Calculated properties

At the RPBE level, a (0001) slab of Pd$_2$Pt$_3$Hg$_2$Bi$_4$ (No. 166) shows a RPBE adsorption energy of O of 2.09 eV, an OOH adsorption energy (RPBE) of 3.94 eV and a relative adsorption energy E$_{ad}$(O) − E$_{ad}$(OOH) at the RPBE level of -1.86 eV.
At the r²SCAN level, NaZr$_2$N$_2$Cl$_2$ (No. 166) shows a mean atomic volume of 17 Å^3/atom.
At the r²SCAN level, PbGaF$_7$ (No. 4) shows a shear modulus of elasticity of 44 GPa and a Young's modulus of 93 GPa.
According to r²SCAN, a (10$\bar{1}$2) slab of InAs$_3$O$_9$ (No. 188) (remark: perhaps lowered by a distortion) has a surface energy γ of 0.6 J m⁻².
According to r²SCAN, LiSr$_2$Zn$_2$GaN$_4$ (No. 11) has a mean atomic volume of 13 Å^3/atom.
At the G0W0 with spin-orbit coupling level, Na$_2$AgAuO$_2$ (No. 69) shows a calculated electronic band gap of 2.8 eV.
According to r2SCAN+rVV10, the (100) surface of Gd4IrTe3 (I-43m) has an electron work function of 3.2 eV.
At the r²SCAN level, Mn2CoAs3 (P-3m1) shows a max. atomic moment of 3.76 μB, a saturation magnetic polarisation J$_s$ of 0.96 T, an absolute value of the spin polarization at E$_F$ of 36 % and an energy gain of the FM state over the most stable alternative spin configuration of 35 meV per magnetic atom.
At the r2SCAN+U level, Ni$_5$OF$_8$ (No. 12) shows a bulk modulus of 72 GPa.
According to DFT-LDA, La3RuIr2In3 (P-62m) has a mass density of 10.52 g/cc and a DOS at the Fermi level of 0.79 per eV per atom.
According to HSE, ordered Ge$_{0.125}$Si$_{0.875}$ (No. 215) has a calculated E$_g$ (direct) of 0.96 eV and a calculated band-gap energy (incl. SOC) of 0.93 eV.
According to r2SCAN+U, K$_2$VO(P$_2$O$_7$) (No. 100) has a mean atomic volume of 14 Å^3/atom. Experiment gives K2VO(P2O7) (P4bm) a volume of 14.28 Å³/atom (diffraction).
According to r2SCAN+D4, (CH$_4$)(S$_8$) (No. 85) has a shear modulus of elasticity of 5 GPa and a Young's modulus of 13 GPa.
According to r²SCAN, half-Heusler LiGaSn has a calculated electronic band gap of 0.0 eV.
At the r²SCAN level, Ru$_3$Zn (No. 11) shows a shear modulus of elasticity of 119 GPa and a Young's modulus of 307 GPa.
At the r2SCAN+U level, Sr$_3$Fe$_2$TiO$_8$ (No. 123) shows a max. atomic moment of 3.74 μB, a saturation magnetic polarisation J$_s$ of 0.00 T and an energy gain of the FM state over the most stable alternative spin configuration of -230 meV per magnetic atom.
According to r²SCAN, Pd$_6$InSnB (No. 216) has a net spin moment of 0.0 μB per atom.
According to r2SCAN+rVV10, La$_6$FeTe$_8$ (No. 82) has a max. atomic moment of 1.79 μB, a saturation magnetic polarisation J$_s$ of 0.00 T and an energy gain of the FM state over the most stable alternative spin configuration of -4.4 meV per magnetic atom.
At the r²SCAN level, RhSbSe (No. 198) shows a net spin moment of 0.0 μB per atom.
At the r²SCAN level, NaTaS2 (P63/mmc) shows a net spin moment of 0.0 μB per atom.
According to r²SCAN, a (001) slab of V$_5$B$_6$ (No. 51) has a surface energy γ of 3.9 J m⁻².
At the r²SCAN level, a (011) slab of CoRhGe$_2$ (No. 11) (slab: large) shows a ΔE_H* (r2SCAN) of -0.31 eV, a ΔE_S* (r2SCAN) of -1.02 eV and a r²SCAN adsorption energy difference ΔE_H* − ΔE_S* of 0.71 eV.
At the r²SCAN level, a (01$\bar{1}$2) slab of Ag$_8$HfNb$_7$O$_{24}$ (No. 146) shows a surface energy γ of 1.0 J m⁻².
According to r²SCAN, AgInGeSe2S2 (C2) has a mass density of 4.65 g/cc, a signed distance to the hull of all other phases (positive above) of 7 meV atom⁻¹ and an E$_{coh}$ of 3.35 eV/atom.
According to r²SCAN, Ba$_2$Cu$_3$O$_6$ (No. 94) has a shear modulus of elasticity of 19 GPa and a Young's modulus of 52 GPa.
At the r²SCAN level, MgMn$_2$Cr$_2$Te$_5$ (No. 194) (remark: the magnetic order is undecided) shows a net spin moment of 0.0 μB per atom.
According to HSE06+D3, ordered Bi$_2$Te$_{1.5}$Se$_{1.5}$ (No. 160) has a calculated electronic band gap of 0.4 eV.
At the r2SCAN+rVV10 level, Zn$_3$WO$_6$ (No. 205) shows a bulk modulus of 128 GPa.
At the r²SCAN level, HfZr$_2$N$_4$ (No. 63) shows a shear modulus of elasticity of 119 GPa and a Young's modulus of 305 GPa.
At the r2SCAN+rVV10 level, GeTeSe (Pna21) shows a shear modulus of elasticity of 14 GPa and a Young's modulus of 33 GPa.
According to r²SCAN, a (112) slab of CoNiSi$_4$ (No. 123) (spin polarisation off) has a surface energy γ of 1.8 J m⁻².
At the r²SCAN level, a (102) slab of Mn$_3$NiSb$_3$ (No. 62) shows a surface energy γ of 0.8 J m⁻².